First-principles data

Q: What does r2SCAN give for a neutral Ge interstitial in Sc7Ge2Te2 (space group Imm2) (33-atom cell)?
A: The DOS within ~0.4 eV of EF is 0.823 states/eV per atom.

Q: What does PBEsol give for the V_I (q = 0) defect (3-fold site) in AcNa2RbI6 (space group R3, #146) (30-atom host supercell)?
A: The theoretical max. energy gap near EF is 2.696 eV and the theoretical E_LUMO − E_HOMO is 0.293 eV.

Q: What does HISS give for Ge substituting for Sb (site 2 of 3) in Al2AsSb (space group Cm) (1 in 8)?
A: The DOS within ~0.4 eV of EF is 0.238 states/eV per atom.

Q: What does EAM (force field) give for a (100)-oriented surface of AlAg2Co3 (space group C2/m, #12) (4.1 Å slab)?
A: The surface formation energy is 1.5 J/m2.

Task: estimate the PBEsol result for the B_Fe (q = 0) defect in Rh5FeTi2B2 (space group P4/mbm, #127) (pure-element reservoirs, 40-atom supercell).
Answer: formation energy E_f -0.8 eV

Task: estimate the PBEsol+SOC result for the (0001) surface of EuCd2Sb2 (space group P-3m1) (14.9 Å film).
Answer: maximum atom-resolved spin moment 6.572 μB and maximum absolute local orbital moment 0.234 μB

Q: What does HSEsol give for PbCsSe3 (space group P-1, #2) (remark: doubtful)?
A: The hole eff. mass (directional harmonic avg.) is 0.595 m₀.

Q: What does PBEsol give for Al4Au3IrLa2 (space group P-4m2, #115)?
A: The DOS within ~0.4 eV of EF is 0.590 states/eV per atom.

Q: What does PBEsol give for the Mg_Sc defect (3-fold site) in Sc3P (space group Pnma, #62) (1/24 substitution)?
A: The DOS within ~0.4 eV of EF is 1.067 states/eV per atom.

Task: estimate the PBEsol result for a neutral Zr vacancy in Ba2ZrPdO6 (space group Fm-3m) (40-atom cell).
Answer: net spin magnetization integrated over the cell 4 μB and maximum atom-resolved spin moment 0.386 μB

Q: What does PBEsol give for a (010)-oriented surface of CdMgSe2 (space group Cm, #8) (6.4 Å slab)?
A: The E_vac − E_CBM is 3.8 eV.

Q: What does LDA give for TlAuBr4 (space group C2/m, #12) (remark: doubtful)?
A: The hole eff. mass (directional harmonic avg.) is 1.174 m₀.

Q: What does HISS give for a (001) slab of NiCoFe (thickness ≈ 11 Å, indices referred to the ordered cell) (remark: doubtful: the cells may be in different spin or electronic states, so their differences needn't come from the stated change)?
A: The electron work function is 4.1 eV.

Q: What does r2SCAN give for the Bi_Nb defect in Nb4LaLi3O12 (space group Im-3, #204) (1/8 substitution)?
A: The substitutional energy is 5.1 eV.

Task: estimate the vdW-DF-C09 result for NiPtCoFe (space group R3m, #160).
Answer: net magnetic moment μ 1.3 μB per atom
Experimentally, Fe0.25Co0.25Ni0.25Pt0.25 (alloy, Fm-3m) has a saturation moment per atom of 1.464 μB (magnetization isotherm at 50 K).

Q: What does r2SCAN give for the V_Mg (q = 0) defect in magnesium indium selenide (space group Fd-3m, #227) (pure-element reservoirs, 28-atom supercell)?
A: The formation energy E_f is 4.8 eV.

Task: estimate the HSE06 result for the Br_S defect in AgPt2S4 (space group I41/amd, #141) (1/16 substitution).
Answer: substitutional energy 0.0 eV

Q: What does LDA give for Na2RbCsSe2 (space group P4mm, #99)?
A: The theoretical max. energy gap near EF is 1.693 eV and the theoretical E_LUMO − E_HOMO is 1.693 eV.

Q: What does rVV10 give for Sn3TaS4Se4 (space group Pm, #6) (remark: without LO-TO splitting)?
A: The highest Γ-point phonon frequency is 350 cm^-1.

Task: estimate the r2SCAN result for a neutral Ti vacancy (site 1 of 2) in Ti2Ta2CoAl7 (space group Imm2) (24-atom cell, from the pure elements).
Answer: formation energy E_f 2.4 eV

Task: estimate the PBEsol result for the Sn_Ge (q = 0) defect (site 1 of 5) in SnGe5Si8 (space group R3m, #160) (pure-element reservoirs, 42-atom supercell).
Answer: formation energy E_f 0.4 eV

Task: estimate the PBEsol result for Mg substituting for Li in LiMnO4 (space group Cmcm) (1 in 8).
Answer: substitutional energy -2.0 eV

Task: estimate the PBEsol result for Y substituting for Ca (16-fold site) in Ca2Pt5P2 (space group P4/mmm) (1 in 8).
Answer: DOS within ~0.4 eV of EF 0.297 states/eV per atom

Q: What does r2SCAN give for a (10-10)-oriented surface of PtHf6Te2 (space group P-62m, #189) (19.8 Å slab)?
A: The DOS within ~0.2 eV of EF is 0.694 states/eV per atom.

Q: What does HISS give for a (010)-oriented surface of Ti3C (space group Immm, #71) (12.5 Å slab)?
A: The electron work function is 3.4 eV.

Q: What does r2SCAN+rVV10 give for the Co_Mn defect in MnRb2Se2 (space group Ibam, #72) (1/6 substitution) (remark: not the ground state)?
A: The net spin magnetization integrated over the cell is 28 μB and the maximum atom-resolved spin moment is 4.427 μB.

Q: What does r2SCAN give for a (100)-oriented surface of Zr3MgN4 (space group I4/mmm, #139) (6.8 Å slab)?
A: The DOS within ~0.2 eV of EF is 0.160 states/eV per atom.

Q: What does HSE12s give for a (10-10)-oriented surface of V7Ti5 (space group P-3m1, #164) (12.9 Å slab) (remark: doubtful: it includes the strain energy of another functional's geometry)?
A: The surface formation energy is 1.8 J/m2.

Task: estimate the PBEsol result for the Ta_Cd defect in cadmium indate (space group I41/amd, #141) (1/4 substitution) (remark: doubtful: two programs disagree under PBEsol).
Answer: substitutional energy -0.9 eV

Task: estimate the MACE-MPA-0 (machine-learned potential) result for ZnNiCaSr (space group R3m, #160).
Answer: ΔEf -0.2 eV atom⁻¹

Task: estimate the vdW-DF-C09 result for Zn3Ni2Hf2 (space group C2/m, #12).
Answer: DOS within ~0.2 eV of EF 0.563 states/eV per atom

Task: estimate the HSE06+D3 result for Sn2S3Se (space group P-1, #2) (remark: doubtful: differences from other cells or methods may come from unequal k-meshes, smearings or other settings).
Answer: conduction-band effective mass 0.39 m₀